DFT results

[r2SCAN+U] orthorhombic TlFePdF₆ (Pmmm, no. 47): volume = 15.6 Å³ per atom
[r2SCAN meta-GGA] LaCoAsO (P4/nmm): volume = 17.3 Å³ per atom
[r2SCAN meta-GGA] tetragonal BaAg₂Ge₂ (I4/mmm, no. 139): volume = 23.0 Å³ per atom; vs measured: volume = 22.42 Å³/atom (diffraction)
[r2SCAN meta-GGA] rhombohedral KNaTaNbO₆ (R3̄, no. 148): volume = 14.0 Å³ per atom
[r2SCAN+rVV10] triclinic CsVS₂ (P1̄, no. 2): volume = 29.8 Å³ per atom
[HSEsol] CsPbBr3 (Cmcm): volume = 38.3 Å³ per atom; vs measured: CsPbBr3 (Pnma): volume = 39.83 Å³/atom (diffraction)
[r2SCAN meta-GGA] tetragonal GdPtAl₃ (I4mm, no. 107): volume = 19.2 Å³ per atom
[r2SCAN+rVV10] orthorhombic Rb₂Pt₃S₄ (Fmmm, no. 69): volume = 24.4 Å³ per atom; vs measured: volume = 25.59 Å³/atom (diffraction)
[r2SCAN+rVV10] tetradymite-type Bi₂Te₂Se: volume = 33.1 Å³ per atom
[GGA-PBE] hexagonal ScCo₃B₂ (P6/mmm, no. 191): volume = 10.2 Å³ per atom; vs measured: volume = 10.23 Å³/atom (diffraction)
[r2SCAN meta-GGA] KAgPdBr6 (R3): volume = 28.7 Å³ per atom
[r2SCAN meta-GGA] tetragonal Rb₂In₃ (I4/mmm, no. 139): volume = 38.1 Å³ per atom
[GGA-PBE] VIr3 (P63/mmc): volume = 14.1 Å³ per atom; vs measured: VIr3 (Pm-3m): volume = 13.85 Å³/atom (diffraction)
[r2SCAN meta-GGA] tetragonal Ti₄NiBi₂ (I4/mcm, no. 140): volume = 19.4 Å³ per atom
[GGA-PBE] CsTi2Cl9 (R3m), no spin: volume = 38.2 Å³ per atom
[r2SCAN+rVV10] La6PdI10 (P-1): volume = 41.6 Å³ per atom
[PBE0] witherite (BaCO3) (Pnma): volume = 15.4 Å³ per atom; vs measured: volume = 15.19 Å³/atom (diffraction)
[r2SCAN meta-GGA] monoclinic beryllium sulfate (Pc, no. 7): volume = 11.5 Å³ per atom; vs measured: BeSO4 (I-4): volume = 11.59 Å³/atom (diffraction)
[r2SCAN+U] monoclinic CuCoF₆ (P2₁/c, no. 14): volume = 11.8 Å³ per atom
[r2SCAN meta-GGA] orthorhombic Ag₂CuO₂ (Immm, no. 71): volume = 12.9 Å³ per atom
[r2SCAN+U] triclinic LiMnF₄ (P1, no. 1): volume = 19.2 Å³ per atom
[r2SCAN meta-GGA] orthorhombic TlPH₂ (Cmcm, no. 63), spin polarization neglected: volume = 19.5 Å³ per atom
[r2SCAN meta-GGA] rhombohedral UTa₂N₂ (R3̄m, no. 166): volume = 13.8 Å³ per atom
[r2SCAN meta-GGA] orthorhombic WOsIr (Pnma, no. 62): volume = 14.6 Å³ per atom